[DD-RSH-CAM with spin-orbit coupling] rhombohedral perovskite BiAlO3: computed band gap = 4.28 eV
[DD-RSH-CAM] MgCN2 (I-42d): computed band gap = 5.96 eV
[hybrid DFT (HSE06)] Ba6Gd2Te3O18 (Immm): computed band gap = 5.19 eV
[DFT (r2SCAN)] HfZrRu2 (Fm-3m): computed band gap = 0.00 eV
[DD-r²SCANH] AlF3 (P6_322): computed band gap = 14.76 eV; vs experiment: AlF3 (R-3c): band gap = 11.0 eV (approximate value)
[hybrid DFT (HSE06)] Mg2GeO4 (Fd-3m): computed band gap = 5.23 eV; vs experiment: Mg2GeO4 (spinel, Fd-3m): optical gap = 5.1 eV (film, spectroscopic ellipsometry)
[hybrid DFT (HSE06)] PrBO3 (C2/c) (remark: 4f levels left out): computed band gap = 6.43 eV
[hybrid DFT (HSE06)] KTi2SbO6 (Pma2): computed band gap = 3.60 eV
[hybrid DFT (HSE06)] AgZnBeAlSe4 (I-4): computed band gap = 2.62 eV
[DFT (r2SCAN)] CaNbPd6 (Fm-3m): computed band gap = 0.00 eV
[r²SCAN+U] PbFe2O4 (P2_1): computed band gap = 3.00 eV
[G0W0 with spin-orbit coupling] Zn3CrN4 (Pmn2_1): computed band gap = 2.04 eV
[rev-vdW-DF2] SO2 (Aea2): computed band gap = 2.56 eV
[hybrid DFT (HSE06)] Zn2Pt2SnO8 (C2/m): computed band gap = 2.81 eV
[DFT (r2SCAN)] Ba2CePtO6 (Fm-3m): computed band gap = 1.63 eV
[hybrid DFT (HSE06)] RbTl2LaSeS2 (P2_1/m): computed band gap = 1.86 eV
[DD-r²SCANH with spin-orbit coupling] PtSn2O6 (P42/mnm): computed band gap = 3.54 eV
[hybrid DFT (HSE06)] rock salt InN (Fm-3m): computed band gap = 0.96 eV; vs experiment: InN (P63mc): band gap = 0.7 eV (photoluminescence)
[r²SCAN+rVV10] CuHg2GaTe4 (I-4): computed band gap = 0.08 eV
[r²SCAN+rVV10] chalcopyrite CdGeAs2: computed band gap = 0.16 eV; vs experiment: band gap = 0.57 eV
[GW (G0W0 from r²SCAN)] As4S3 (R3m), start: r²SCAN: computed band gap = 3.14 eV
[hybrid DFT (HSE06)] Cu3Mo3AsS3 (R-3): computed band gap = 1.33 eV
[hybrid DFT (HSE06)] Cd3Sb2O8 (C2/m): computed band gap = 2.54 eV
[HSE06 with spin-orbit coupling] SbP (Cmc2_1): computed band gap = 0.59 eV